formula & space group & case & theory & remark & result & experiment \\
\hline
TaVO$_{5}$ & I4mm, No. 107 & - & rSCAN & doubtful: it includes the strain energy of another functional's geometry & formation energy -2.61 eV atom⁻¹ & - \\
Zr2SnTiO8 & I-42m & - & MACE-MPA-0+D3(BJ) (machine-learned potential) & - & cell volume per atom 11.2 Å³/atom & - \\
cubic LaAlO$_{3}$ & - & - & PBEsol & without LO-TO splitting & highest-frequency Γ mode without LO–TO splitting 680 cm-1 & - \\
ZnSiN$_{2}$ & R3m, No. 160 & - & PBEsol & - & theoretical VBM–CBM gap 0.60 eV & - \\
Ag$_{2}$Te & Cmce, No. 64 & - & r2SCAN & - & near-Fermi-level density of states (DOS, window half-width ≈ 0.2 eV) 0.072 states/eV per atom & - \\
perovskite KTaO$_{3}$ & - & -1% biaxial strain in the (001) plane & rSCAN & - & cell volume per atom 12.5 Å³/atom & unstrained KTaO3 (Pm-3m): volume 12.69 Å³/atom (298 K, diffraction) \\
Cd$_{2}$ZnSeTe$_{2}$ & Imm2, No. 44 & +6.75% shear strain between [010] and [001] & PBE & - & harmonic mean of the directional hole effective masses 0.377 m_0; strain energy per atom 8.416 meV per atom; shearing stress (τ) 1.224 GPa & - \\
K3Na3Bi2 & P-6m2 & - & PET-OMat-S (machine-learned potential) & without LO-TO splitting & highest-frequency Γ mode without LO–TO splitting 145 cm-1 & - \\
BiSbSe3 & R3m & - & PBE+D3 & - & cell volume per atom 28.1 Å³/atom & - \\
FeCoNi & I4mm, No. 107 & -2% biaxial strain in the (100) plane & r2SCAN & - & near-Fermi-level density of states (DOS, window half-width ≈ 0.2 eV) 0.726 states/eV per atom; Fermi-surface average of v$_{F}$ 3.688 10⁵ m/s; DOS spin polarization near E$_{F}$ -64.70 %; maximum local spin moment 2.861 μB & - \\
Sb2As2Se3Te3 & Pm & -1.2% uniaxial strain along [100] & PBE+D3(BJ) & - & cell volume per atom 27.6 Å³/atom & - \\
InCu2Tm & Fm-3m & - & PET-OMat-S (machine-learned potential) & - & cell volume per atom 17.7 Å³/atom & volume 17.25 Å³/atom (diffraction) \\
HfZrTiN$_{3}$ & P3m1, No. 156 & +2.25% biaxial strain in the (0001) plane & SevenNet-0 (machine-learned potential) & - & cell volume per atom 11.4 Å³/atom & - \\
KAgBr$_{2}$ & P$\bar{3}$m1, No. 164 & - & LDA & - & theoretical smallest direct gap 2.147 eV & - \\
TaCo$_{4}$Ni$_{3}$Si$_{4}$ & Pm, No. 6 & - & PBEsol & - & near-Fermi-level density of states (DOS, window half-width ≈ 0.4 eV) 0.734 states/eV per atom & - \\
chalcopyrite AgInSe2 & I-42d & +2% biaxial strain in the (001) plane, other dimensions held & PBEsol & - & mean distance to the closest neighbouring atom 2.640 Å; shortest Ag nearest-neighbour distance 2.649 Å; distance from silver to the furthest atom in its first coordination sphere 2.649 Å & - \\
Mg$_{3}$CuO$_{4}$ & C2/m, No. 12 & - & PBE & - & calculated density 4.301 g/cc; mean distance to the closest neighbouring atom 2.051 Å; a-axis length 10.06 Å; b lattice parameter 3.049 Å; unit cell dimension c 5.160 Å; β angle of the conventional unit cell 102.0 degrees & - \\
PbHg$_{2}$ZnTe$_{4}$ & Amm2, No. 38 & - & PBEsol & - & calculated density 6.912 g/cc; mean distance to the closest neighbouring atom 2.770 Å; a-axis length 9.145 Å; b lattice parameter 9.287 Å; unit cell dimension c 13.40 Å & - \\
PtNi$_{3}$Si$_{4}$ & Pm, No. 6 & - & PBEsol & - & cell volume per atom 12.7 Å³/atom & - \\
CdZnSSe & R3m, No. 160 & -1% biaxial strain in the (0001) plane & PET-OMat-S (machine-learned potential) & without LO-TO splitting & highest-frequency Γ mode without LO–TO splitting 263 cm-1 & - \\
NiB & Pnma & - & PBEsol & - & near-Fermi-level density of states (DOS, window half-width ≈ 0.2 eV) 0.415 states/eV per atom & - \\
PtPd$_{4}$CoSi$_{3}$ & Pm, No. 6 & +2.25% shear strain between [001] and [010] & WC & - & near-Fermi-level density of states (DOS, window half-width ≈ 0.2 eV) 0.458 states/eV per atom; DOS spin polarization near E$_{F}$ -41.60 %; maximum local spin moment 0.883 μB & - \\
W$_{4}$MoCAs$_{4}$ & P3m1, No. 156 & -2.25% biaxial strain in the (11-20) plane, other dimensions held & PBE & - & theoretical VBM–CBM gap 0.00 eV & - \\
K$_{2}$AuAs & Cmcm, No. 63 & +1% biaxial strain in the (001) plane & GLLB-SC & - & theoretical smallest direct gap 2.386 eV & - \\